Calculated properties

rev-vdW-DF2 run on Cs2Au2Cl5 [#2] finished: volume per atom = 33 Å³ per atom
a learned potential, harmonic, on a structure that the potential relaxed and DFT didn't run on SICl [C2/c] finished: MLIP-predicted lowest ω_opt(Γ) (< 0 if imaginary) = -3 cm-1, ω_max(Γ) (MLIP, no LO-TO splitting) = 548 cm-1, phonon ω_min over cell-doubling q (ML potential, < 0 if imaginary) = -8 cm-1, MLIP minimum phonon frequency ω_min (negative if imaginary, otherwise 0) = -10 cm-1, upper limit of the phonon spectrum predicted by an ML potential = 548 cm-1
r2SCAN+rVV10 run on ordered GeSe0.75S0.25 [#6] finished: calculated bandgap energy = 1.1 eV [expt.: GeSe0.75S0.25 (alloy, Pnma): band gap 1.27 eV (nanostructure, diffuse reflectance)]
HSE06 run on BiI2Br [#62] finished: calculated bandgap energy = 2.4 eV
r2SCAN+rVV10 run on CsHgCl3 [P3221] finished: CBM effective mass = 0.46 m0
r2SCAN run on InGaO3 [R3c] finished: m*_DOS,e = 0.22 m0, smallest principal value of the conduction-band effective mass tensor = 0.22 m0, effective electron mass mn* in the direction of largest mass = 0.22 m0, CB to CB+1 separation ΔE at the CBM k-point = 3.45 eV, density of states effective mass of holes mdh = 9.50 m0, hole effective mass in the lightest direction = 2.39 m0
r2SCAN+rVV10 run on KMo3Se3 [#176] finished: volume per atom = 23 Å³ per atom
r2SCAN+rVV10 run on CaZn2As2 [#164] finished: enthalpy of formation = -0.8 eV per atom